With HSE06, we obtain for CrVZr4N6 (#12) a net spin moment of 0.27 μB/atom. Calculations on Sc2SmO4Cl (#123) with HSE06 yield a net spin moment of 0.62 μB/atom. With LDA, we obtain for V2HfSSe5 (#156) (same cell size and shape as HfZr2SSe5) a net spin moment of 0.25 μB/atom. With PBEsol+SOC, we obtain for CuNi6Mn (#123) a net spin moment of 0.78 μB/atom. With HISS, we obtain for CdPrTlSe3 (#63) (same cell size and shape as CsPrCdSe3) a net spin moment of 0.33 μB/atom. Calculations on TiV3SSe7 (Pm) with HSE12s yield a net spin moment of 0.25 μB/atom. Calculations on Pt4NiCu3 (P4/mmm) with HSE06 yield a net spin moment of 0.20 μB/atom. With HSEsol, we obtain for SnMnTl2Te4 (#121) (under biaxial strain of +2% in the (001) plane) a net spin moment of 0.00 μB/atom. Calculations on Fe2CrCSn (#123) ((001) in-plane biaxial strain of +2%, no out-of-plane cell relaxation) with PBEsol yield a net spin moment of 0.77 μB/atom. With LDA, we obtain for L10 NiFe (#123) (at 2 GPa) a net spin moment of 1.55 μB/atom. Experiment gives Fe0.5Ni0.5 (alloy, Fm-3m) at ambient pressure a saturation moment per atom of 1.65 μB (magnetisation). With B3PW91, we obtain for FeCaOTe (#11) (under biaxial strain of +2% in the (001) plane) a net spin moment of 0.00 μB/atom. With MS1, we obtain for VPt4SSe9 (P3m1) a net spin moment of 0.09 μB/atom. Calculations on NiCo6Fe2Lu3 (#166) with r²SCAN yield a net spin moment of 1.10 μB/atom. With r²SCAN, we obtain for AlMn3Ta2 (#123) a net spin moment of 0.92 μB/atom. With HSE06, we obtain for Ni7Mn (#225) (at 16 GPa) a net spin moment of 1.15 μB/atom. With TASK, we obtain for MnSe (P-3m1) (remark: not the ground state) a net spin moment of 2.31 μB/atom.